CaZnIn(10-10) slab (space group P-62m), film 6.3 angstroms in thickness by HSE06 hybrid DFT (remark: doubtful) -> electronic DOS in a window of about ±0.2 eV centered on the Fermi energy 0.662 states/eV per atom
Ni7Zn3(110) slab (space group C2/m), film 10.3 angstroms in thickness by optB88-vdW -> electronic DOS in a window of about ±0.2 eV centered on the Fermi energy 1.069 states/eV per atom, spin polarization near the Fermi level -47.27 %, maximum site-projected spin moment 0.510 μB
cobalt (Co) (space group P6/mmm) by DFT-LDA -> electronic DOS in a window of about ±0.2 eV centered on the Fermi energy 0.852 states/eV per atom, average v_F 3.084 10⁵ m/s, spin polarization near the Fermi level -44.23 %, maximum site-projected spin moment 1.589 μB [experiment: Co (P63/mmc): ordered moment = 1.71 μB (powder, for Co)]
NiV2S4 (space group C2/m) by DFT-LDA -> electronic DOS in a window of about ±0.2 eV centered on the Fermi energy 0.762 states/eV per atom
WMoGe2Si2 (space group Amm2) by DFT (PBEsol) -> electronic DOS in a window of about ±0.2 eV centered on the Fermi energy 0.139 states/eV per atom
YGeS(100) slab (space group I4/mmm), film 5.6 angstroms in thickness by vdW-DF3-opt2 (remark: doubtful) -> electronic DOS in a window of about ±0.2 eV centered on the Fermi energy 0.432 states/eV per atom
D022 WNi3 by DFT (PBEsol) -> electronic DOS in a window of about ±0.2 eV centered on the Fermi energy 0.676 states/eV per atom, average v_F 3.131 10⁵ m/s, G_H 112.6 GPa, isotropic Young's modulus in the Voigt–Reuss–Hill (VRH) scheme 297.5 GPa, c11 368.1 GPa, c12 251.8 GPa
Ta2Ru3Al(101) slab (space group P4/mmm), film 5.9 angstroms in thickness by DFT (PBEsol) -> electronic DOS in a window of about ±0.2 eV centered on the Fermi energy 0.788 states/eV per atom
Ni5Sn (space group Cmmm) by PBEsol+SOC -> electronic DOS in a window of about ±0.2 eV centered on the Fermi energy 1.385 states/eV per atom, maximum site-projected spin moment 0.001 μB
Hf4AuGaN2(11-20) slab (space group P-6m2), film 8.0 angstroms in thickness by HSE06 hybrid DFT (remark: doubtful: the k-mesh, or the interpolation on it, may be too coarse) -> electronic DOS in a window of about ±0.2 eV centered on the Fermi energy 0.456 states/eV per atom
FeRhPd (space group P4/nmm), (100) surface, 5.4 Å film by DFT-LDA -> electronic DOS in a window of about ±0.2 eV centered on the Fermi energy 1.308 states/eV per atom, spin polarization near the Fermi level -7.61 %, maximum site-projected spin moment 3.148 μB
YCuZn(10-10) slab (space group P-62m), film 6.1 angstroms in thickness by HSE06 hybrid DFT -> electronic DOS in a window of about ±0.2 eV centered on the Fermi energy 0.686 states/eV per atom
AuAl (space group Pnma) by rVV10 -> electronic DOS in a window of about ±0.2 eV centered on the Fermi energy 0.245 states/eV per atom
CaMg2Y3 (space group P4/mmm) by DFT (PBEsol) -> electronic DOS in a window of about ±0.2 eV centered on the Fermi energy 1.311 states/eV per atom, G_H 20.15 GPa, isotropic Young's modulus in the Voigt–Reuss–Hill (VRH) scheme 50.58 GPa, c11 52.21 GPa, c12 28.56 GPa, c13 27.51 GPa
YbMgGe(100) slab (space group Pnma), film 7.2 angstroms in thickness by r2SCAN meta-GGA (remark: doubtful) -> electronic DOS in a window of about ±0.2 eV centered on the Fermi energy 1.576 states/eV per atom
TiNb(110) slab (space group P4/nmm), film 9.2 angstroms in thickness by DFT (PBEsol) -> electronic DOS in a window of about ±0.2 eV centered on the Fermi energy 1.660 states/eV per atom
LaAuAs (space group P3m1), (11-20) surface, 8.8 Å film by r2SCAN meta-GGA -> electronic DOS in a window of about ±0.2 eV centered on the Fermi energy 0.327 states/eV per atom
Hf5CN4 (space group I4/mmm) by HSE06 hybrid DFT -> electronic DOS in a window of about ±0.2 eV centered on the Fermi energy 0.232 states/eV per atom
VIrGa (space group P-62m) by EV93 -> electronic DOS in a window of about ±0.2 eV centered on the Fermi energy 0.530 states/eV per atom
MgAuZn2(100) slab (space group I4/mmm), film 4.0 angstroms in thickness by HISS+SOC (remark: doubtful) -> electronic DOS in a window of about ±0.2 eV centered on the Fermi energy 0.276 states/eV per atom
Mo2RhNi (space group I4/mmm), (100) surface, 3.7 Å film by r2SCAN meta-GGA -> electronic DOS in a window of about ±0.2 eV centered on the Fermi energy 1.074 states/eV per atom
ZrNb3C2N2(110) slab (space group P4/mmm), film 8.9 angstroms in thickness by r2SCAN meta-GGA (remark: doubtful) -> electronic DOS in a window of about ±0.2 eV centered on the Fermi energy 0.397 states/eV per atom
Ca2AgCu2 (space group C2/c), (010) surface, 11.1 Å film by r2SCAN meta-GGA -> electronic DOS in a window of about ±0.2 eV centered on the Fermi energy 0.493 states/eV per atom
HfPtPdCu(100) slab (space group I-4m2), film 9.9 angstroms in thickness by HSE06 hybrid DFT -> electronic DOS in a window of about ±0.2 eV centered on the Fermi energy 0.550 states/eV per atom
TiZn6 (space group R-3m) by DFT (PBEsol) -> electronic DOS in a window of about ±0.2 eV centered on the Fermi energy 0.464 states/eV per atom, G_H 42.47 GPa, isotropic Young's modulus in the Voigt–Reuss–Hill (VRH) scheme 111.0 GPa, c11 187.8 GPa, c12 61.91 GPa, c13 50.18 GPa
SrCuGaSi2(100) slab (space group I-4m2), film 8.5 angstroms in thickness by mBEEF -> electronic DOS in a window of about ±0.2 eV centered on the Fermi energy 0.411 states/eV per atom
CaPdPtGe2(100) slab (space group I-4m2), film 6.4 angstroms in thickness by r2SCAN+SOC -> electronic DOS in a window of about ±0.2 eV centered on the Fermi energy 0.370 states/eV per atom
NiAu2In (space group I4/mmm), (100) surface, 4.0 Å film by HISS -> electronic DOS in a window of about ±0.2 eV centered on the Fermi energy 0.416 states/eV per atom
dibarium nitride (Ba2N) (space group R-3m), (11-20) slab, film 7.9 angstroms in thickness by DFT-LDA -> electronic DOS in a window of about ±0.2 eV centered on the Fermi energy 0.374 states/eV per atom
V2WCr3 (space group Cmmm), (100) surface, 6.2 Å film by HSE06 hybrid DFT -> electronic DOS in a window of about ±0.2 eV centered on the Fermi energy 0.888 states/eV per atom
NbVB(100) slab (space group I4/mmm), film 8.2 angstroms in thickness by HSE06 hybrid DFT -> electronic DOS in a window of about ±0.2 eV centered on the Fermi energy 0.538 states/eV per atom
HfMoGe (space group Pnma), (001) surface, 12.4 Å film by BEEF-vdW -> electronic DOS in a window of about ±0.2 eV centered on the Fermi energy 0.539 states/eV per atom